Computed values

ωB97X run on Sb2STe2 (Cm), Se substituting for S (3-fold site), 1 in 6 (remark: doubtful) finished: calculated widest gap near the Fermi level = 3.110 eV, calculated gap between filled and empty levels = 3.110 eV
DFT (LDA) run on gallium niobate (I-4) finished: calculated widest gap near the Fermi level = 4.934 eV, calculated gap between filled and empty levels = 4.934 eV
hybrid DFT (HSE06) run on pyrite platinum pernitride, In_{Pt}, 1 in 16 finished: calculated widest gap near the Fermi level = 1.935 eV, calculated gap between filled and empty levels = 0.000 eV
DFT (r2SCAN) run on Cs2AcYS4 (P2/m), As_{S} (next to 2 Ac and 1 Y), 1 in 16 finished: calculated widest gap near the Fermi level = 1.331 eV, calculated gap between filled and empty levels = 0.587 eV
DFT (PBEsol) run on baddeleyite (zirconium dioxide), Lu_{Zr}, 12.5% Lu finished: calculated widest gap near the Fermi level = 3.751 eV, calculated gap between filled and empty levels = 0.000 eV [measured: undoped ZrO2 (P21/c): band gap = 5.5 eV]
DFT (PBEsol) run on Ti3SiO8 (Pm), V_{O}^{×} (site 5 of 8), 24-atom cell finished: calculated widest gap near the Fermi level = 2.201 eV, calculated gap between filled and empty levels = 0.399 eV
HSE12s run on zinc blende boron arsenide, Pt_{B}, 1 in 27 finished: calculated widest gap near the Fermi level = 0.234 eV, calculated gap between filled and empty levels = 0.000 eV [measured: undoped BAs (cubic (zinc blende), F-43m): band gap = 1.82 eV (single crystal, 300 K, UV-visible absorption)]
hybrid DFT (HSE06) run on Ga5Al3P8 (Cm), Ge substituting for P (site 4 of 8), 1 in 16 (remark: doubtful) finished: calculated widest gap near the Fermi level = 1.448 eV, net spin moment of the cell = 0.000 μB, largest spin moment on one atom = 0.000 μB